DFT results

According to DFT (PBEsol), SnWO₅ (Pm) (-0.75% (001) biaxial strain) has a mean atomic volume of 13.5 Å^3/atom.
According to r2SCAN meta-GGA, ordered Hf₀.₇₅Zr₀.₂₅O₂ (Cmmm) (external pressure of 5 GPa) (remark: doubtful) has a harmonic average of the effective mass of holes over crystal directions of 0.706 m_0.
At the MACE-MPA-0 (machine-learned potential) level, HfNiZn5 (P4/mmm) shows a bulk modulus B of 97 GPa.
At the PBEsol0 level, Al2AsSb (R3m) (+1.5% biaxial strain in the (0001) plane, other dimensions held) shows a calculated band-gap energy of 1.69 eV.
At the DFT (PBEsol) level, Ba2ZrPbO6 (Fm-3m) (-1% biaxial strain in the (111) plane) shows a static dielectric constant of 45.7.
At the DFT (PBEsol) level, SmLaSb₂Te₂ (P4mm) (+0.75% (100) biaxial strain) shows a magnetic moment per atom of 0.87 μB/atom.
At the revPBE level, AgCuCl₂ (R3m) (external pressure of 6 GPa) shows a calculated band-gap energy of 0.59 eV.
According to DFT (PBE), WMoN2 (P3m1) (+3% biaxial strain in the (10-10) plane) has an energy difference ΔE with respect to the unstrained lattice of 28.81 meV per atom and an average in-plane normal stress (+ tensile, − compressive) of 13.04 GPa.
According to DFT (PBEsol), ordered Cd₀.₂₅Zn₀.₇₅S (Pm) (-2.4% (100) biaxial strain) has a mean atomic volume of 19.9 Å^3/atom.
Experimentally, PbTe (Fm-3m) has a = 6.45 Å (single crystal, single-crystal X-ray diffraction) and a density of 8.16 g/cm³ (altaite, 293 K). According to DFT (PBEsol), altaite (lead telluride) has a unit-cell parameter a of 6.444 angstrom, a ρ_calc of 8.312 g/cm^3, an average nearest-neighbor distance ⟨dNN⟩ of 3.222 angstrom, a minimum first-shell distance around Pb of 3.222 angstrom and a maximum distance from Pb to its first-shell neighbors of 3.222 angstrom.
At the rev-vdW-DF2 level, GeSc₄Te₇ (P3̄m1) shows a second-order elastic constant C13 of 15.09 GPa, a second-order elastic constant C33 of 46.04 GPa and a second-order elastic constant C44 of 13.12 GPa.
According to DFT (PBE), TiSnS₂Se₂ (Cm) (uniaxial strain ∥ [100]: -2.4%) has a unit-cell parameter a of 12.41 angstrom, a unit-cell parameter b of 7.727 angstrom, a unit-cell edge length c of 7.129 angstrom, a ρ_calc of 4.481 g/cm^3, an average nearest-neighbor distance ⟨dNN⟩ of 2.486 angstrom and a minimum first-shell distance around S of 2.325 angstrom.